First-principles data

Formula	Space group	System	Functional	Remark	Result	experiment
BiSb3Se6	Cm, #8	silicon-for-antimony substitution (site 3 of 3), 1 in 9	PBEsol	-	net spin moment of the cell 0.948 μB; largest spin moment on one atom 0.172 μB	-
BaBiO3	P-1, #2	-	OFR2	doubtful: the gap is so narrow that the bands may be crossed or inverted	calculated band gap 0.10 eV	-
InGa2Al2Sb5	Cm	(010) surface, 6.6 Å film	optPBE-vdW	-	calculated band gap 0.17 eV	-
AlPd2(001) surface	Pnma, #62	15.6 Å film	PBEsol	-	work function 4.55 eV	-
CrN4Ti3	R-3m, #166	-	PBEsol+DMFT	-	largest lasting moment of a d shell in the paramagnet 1.816 μB; largest instantaneous moment of a d shell 2.385 μB	-
BiFr3(110) surface	Fm-3m, #225	6.6 Å film	r2SCAN	-	ionization energy 1.92 eV	-
As2B4PSb	Pmm2, #25	nitrogen-for-phosphorus substitution, 1 in 8	r2SCAN	-	lattice constant a 3.398 Å; lattice constant b 3.399 Å; lattice constant c 9.671 Å; mean distance from the doped site to its 4 nearest neighbours 1.737 Å; change in volume per atom -1.488 %	-
C2SiZr4	Cmcm, #63	boron-for-carbon substitution, 1 in 8	r2SCAN	-	substitution energy 1.01 eV	-
Cd3HgS8Zn4	Pm, #6	neutral cadmium vacancy (site 1 of 3), 32-atom cell	PBEsol+D3	-	calculated widest gap near the Fermi level 1.370 eV; calculated gap between filled and empty levels 0.000 eV	-
RuAl2	Fddd	Na substituting for Al, 6.25% Na	optB88-vdW	-	calculated gap between filled and empty levels 0.000 eV	-
CdMgTe5Zn3(010) surface	Cm, #8	4.4 Å film	PBEsol	-	surface energy 0.27 J/m²	-
Li2O4S	Cmcm, #63	neutral lithium vacancy (4-fold site), 42-atom cell, from the pure elements	r²SCAN+rVV10	doubtful: it includes the strain energy of another functional's geometry	formation energy 5.56 eV	-
Pt2S2SeTe	P3m1, #156	neutral selenium vacancy (site 1 of 2), 36-atom cell	HSE06+D3(BJ)	-	density of states within about 0.4 eV of the Fermi level 0.176 states/eV per atom	-
TaPt3Ni	C2/c	(110) surface, 8.5 Å film	SOGGA	-	calculated band gap 0.00 eV	-
Sb2SnTe4	R-3m, #166	zinc-for-tin substitution, 1 in 4	LDA	-	calculated widest gap near the Fermi level 0.214 eV; calculated gap between filled and empty levels 0.214 eV	-
H6Rb3Rh(110) surface	Fm-3m, #225	9.1 Å film	MS0	-	surface energy 0.40 J/m²	-
InAlP2	Aem2	neutral P vacancy (next to 2 Al and 2 In), 32-atom cell	HSE06	-	calculated widest gap near the Fermi level 0.976 eV; calculated gap between filled and empty levels 0.000 eV	Al0.5In0.5P (alloy, F-43m): smallest direct gap 2.69 eV (film, 5 K)
Se2Te4W3	P3m1, #156	nitrogen-for-selenium substitution (site 2 of 2), 1 in 8	rVV10	-	substitution energy 1.25 eV	-
Pd2Pt6Rh	Immm, #71	-	r2SCAN	-	density of states within about 0.4 eV of the Fermi level 1.573 states/eV per atom; energy of mixing from RhPt8 and RhPd8 in the I4/mmm structure -16.82 meV/atom	-
spinel Mg2O4V	-	rhenium-for-magnesium substitution, 1 in 8	PBEsol	doubtful	lattice constant a 8.356 Å; mean distance from the doped site to its 6 nearest neighbours 2.050 Å; change in volume per atom 1.022 %	-
In2MgRh3	P4/mmm, #123	-	OFR2	-	density of states within about 0.4 eV of the Fermi level 0.294 states/eV per atom	-
TiMoAl6	P4/mmm	-	LDA	-	density of states within about 0.4 eV of the Fermi level 0.383 states/eV per atom	-
Ge2SeTeZn2	Pm, #6	-	PBEsol	-	volume 20.6 Å³ per atom	-
MgS2Sc	R-3m, #166	-	r2SCAN	-	volume 17.7 Å³ per atom	-
InSiTe3	C2/m, #12	-	LDA	-	hole mass (harmonic mean over directions) 0.390 m_e	-
As2Cs2In2S	-	(110)-oriented slab, about 12 Å thick (on the ordered crystal's own axes)	r2SCAN	-	ionization energy 3.53 eV	-
B2Co2Gd	-	(101)-oriented slab, about 10 Å thick	PBEsol	-	work function 4.85 eV	-
Cr3Si	Pm-3n	Pt substituting for Si, 1 in 8	GAM	doubtful: it includes the strain energy of another functional's geometry	substitution energy 3.39 eV	-
D03 Mn3Si	-	antimony-for-manganese substitution (next to 8 Mn), 1 in 24	LDA	doubtful	substitution energy 2.28 eV	-
ILi2O6Y	R-3, #148	-	PBEsol	-	bulk modulus 111 GPa	-
FeGaHf4	P4/mcc, #124	-	PBEsol	-	density of states within about 0.4 eV of the Fermi level 1.152 states/eV per atom; shear modulus (Hill average) 39.32 GPa; Young's modulus (Hill average) 105.8 GPa; elastic constant C11 187.5 GPa; elastic constant C12 119.3 GPa; elastic constant C13 79.03 GPa	-
N2Ti4Zn	Cmcm, #63	neutral titanium vacancy (3-fold site), 42-atom cell	PBEsol	-	density of states within about 0.4 eV of the Fermi level 0.511 states/eV per atom	-